Simulation summary

Within DD-RSH-CAM, Bi<sub>2</sub>WO<sub>6</sub> in Aea2 is found to have a calculated lowest direct band-gap energy E<sub>dir</sub> of 4.212 eV. Within GGA-PBEsol, ZrCo<sub>2</sub>Zn in Fm-3m is found to have a volumetric mass density of 8.676 g cm⁻³, an average distance from each atom to its closest neighbor of 2.574 Å, an a-axis length of 5.945 Å and an average Zn-site bond length (8 nearest neighbors) of 2.574 Å. Pt<sub>3</sub>NiZn in Cmcm (alternating spin-up and spin-down (001) planes) was studied in r²SCAN, where its DOS within ~0.2 eV of E<sub>F</sub> equals 0.641 states/eV per atom, its maximum local spin moment equals 0.925 Bohr magnetons and its total energy minus that of the run with ferromagnetic starting moments equals 37.22 meV per Ni atom. ZnWO<sub>4</sub> in C2/c was studied in rev-vdW-DF2, where its volume per atom equals 12.3 Å³ per atom. In the lab, ZnWO4 (P2/c) shows a volume of 11.07 Å³/atom (293 K, diffraction). FeB-type MnB in Pnma (-1.5% [010] uniaxial strain) was studied in GGA-PBEsol, where its DOS within ~0.2 eV of E<sub>F</sub> equals 0.622 states/eV per atom, its spin polarisation near the Fermi level equals 34.00 %, its maximum local spin moment equals 1.822 Bohr magnetons, its energy difference ΔE with respect to the unstrained lattice equals 2.618 meV atom⁻¹ and its uniaxial stress (tension positive) equals -6.736 GPa. PtS in P4<sub>2</sub>/m (applied [100]–[001] shear of +2.25%) was studied in HSE, where its average distance from each atom to its closest neighbor equals 2.316 Å, its minimum distance from S to its nearest neighbors equals 2.302 Å and its longest S bond length in the first coordination shell equals 2.350 Å. ZrP<sub>2</sub>O<sub>6</sub>H<sub>2</sub> in P-3m1 was studied in rev-vdW-DF2, where its conduction-band effective mass equals 1.00 mₑ. Within MACE-MPA-0 (machine-learned potential), BiNi<sub>2</sub>GaO<sub>6</sub> in R3 (biaxial ε<sub>∥</sub> = -3.6%, (11-20) plane) is found to have a volume per atom of 10.8 Å³ per atom. LuTaO<sub>4</sub> in Cmc2<sub>1</sub> (uniaxially strained by +3% along [001], zero transverse strain) was studied in TASK, where its conduction-band effective mass equals 1.51 mₑ. SbSe<sub>2</sub> in C2/m (biaxial ε<sub>∥</sub> = -1%, (001) plane) was studied in LDA, where its direction-averaged hole mass m<sub>h</sub> (harmonic mean) equals 0.247 mₑ. Within r²SCAN, GeBi<sub>2</sub>S<sub>2</sub>Te<sub>2</sub> in Imm2 is found to have a ΔE<sub>f</sub> of -0.16 eV atom⁻¹. CaIn<sub>2</sub>Te<sub>4</sub> in I422 (biaxial ε<sub>∥</sub> = -1.5%, (001) plane) was studied in revTPSS, where its direction-averaged hole mass m<sub>h</sub> (harmonic mean) equals 0.448 mₑ. C18H16N2O4 in P-1 was studied in N12 (remark: doubtful: it includes the strain energy of another functional's geometry), where its ΔE<sub>f</sub> equals -0.26 eV atom⁻¹. Within r²SCAN, InAu<sub>2</sub>Sb<sub>3</sub> in Imm2 is found to have a DOS within ~0.2 eV of E<sub>F</sub> of 0.430 states/eV per atom. Ba2SrCu3As3 in R32 was studied in HSE (remark: doubtful), where its calculated band gap equals 0.37 eV. Within PET-OMat-S (machine-learned potential), InGa<sub>2</sub>Se<sub>4</sub> in P-42m (biaxial ε<sub>∥</sub> = +2.4%, (100) plane) is found to have a volume per atom of 29.6 Å³ per atom. Within r²SCAN, TaAg<sub>2</sub> in Immm is found to have a ΔE<sub>f</sub> of 0.40 eV atom⁻¹. Within GGA-PBEsol, a sheet of Sb2Te3 is found to have a calculated band gap of 0.71 eV. Au<sub>3</sub>Cu<sub>2</sub> in P-3m1 (+3.6% [11-20] uniaxial strain) was studied in BEEF-vdW, where its volume per atom equals 17.6 Å³ per atom. Sn<sub>3</sub>Si<sub>4</sub>C<sub>3</sub> in R3m was studied in revTPSS (remark: doubtful: it includes the strain energy of another functional's geometry), where its ΔE<sub>f</sub> equals 0.55 eV atom⁻¹. Within GFN1-xTB (tight binding), SiSn in P63mc is found to have a volume per atom of 27.5 Å³ per atom. LaCrCl<sub>2</sub>F<sub>4</sub> in I4/mmm was studied in HSE12s, where its calculated band gap equals 4.75 eV. ThCr2Si2-type BaCu<sub>2</sub>S<sub>2</sub> was studied in PBE0, where its calculated band gap equals 1.54 eV. When BaCu2S2 (phase not stated) is measured, the band gap is 2.3 eV. PdTe2 in P-3m1 (+0.75% shear strain between [0001] and [1-100]) was studied in OFR2, where its DOS within ~0.2 eV of E<sub>F</sub> equals 0.495 states/eV per atom, its energy difference ΔE with respect to the unstrained lattice equals 0.085 meV atom⁻¹ and its shear stress component equals 0.145 GPa.